Formula	Space group	System	Theory	Remark	Result	experiment
WOCl4	P-1	-	r2SCAN+D3(BJ)-ATM	-	cell volume per atom 24.4 Å^3/atom	WOCl4 (I4): volume = 23.94 Å³/atom (diffraction)
AcAgOSe	P4/nmm	+0.5% biaxial strain in the (110) plane	HISS	-	calculated VBM–CBM gap 2.38 eV	-
IBrCl2	P-1	at 4 GPa	rVV10	-	calculated VBM–CBM gap 0.82 eV	-
BiTeF	P63mc	+1% biaxial strain in the (0001) plane	r²SCAN	without LO-TO splitting	highest phonon wavenumber at q = 0 (without LO–TO splitting) 209 cm⁻¹	-
CuBC4N4	P-43m	-2.4% biaxial strain in the (001) plane	GW (G₀W₀@r2SCAN)	-	calculated VBM–CBM gap 5.09 eV	-
Ti3MoC4	R-3m	-	GGA-PBEsol	without LO-TO splitting	highest phonon wavenumber at q = 0 (without LO–TO splitting) 730 cm⁻¹	-
Li2Sr2PBi	P-6m2	-	GGA-PBEsol	-	elastic stiffness c13 20.59 GPa; elastic stiffness c33 55.59 GPa; elastic stiffness c44 31.68 GPa; Poisson's ratio νH in the Hill approximation 0.192; speed of sound (longitudinal, polycrystalline) 4.066 km/s; S-wave velocity of the polycrystalline material 2.511 km/s	-
HgZnSSe	R3m	-	GGA-PBEsol	-	formation energy per atom -0.43 eV atom⁻¹	-
BeZn3S2Se2	Amm2	-	GGA-PBEsol	-	formation energy per atom -0.77 eV atom⁻¹	-
ordered Sr0.75Ba0.25S	Pm-3m	-	r²SCAN	-	εs 11.9	-
Mg6HfO8	Fm-3m	-	MACE-MPA-0 (machine-learned potential)	without LO-TO splitting	highest phonon wavenumber at q = 0 (without LO–TO splitting) 663 cm⁻¹	-
PbSnSSe	P2/m	-1.5% uniaxial strain along [100]	r2SCAN+rVV10	-	cell volume per atom 26.4 Å^3/atom	-